[HSEsol] CdTiO3 [Pnma]: calculated bandgap = 3.67 eV [experiment: band gap 2.8 eV (powder, diffuse reflectance)]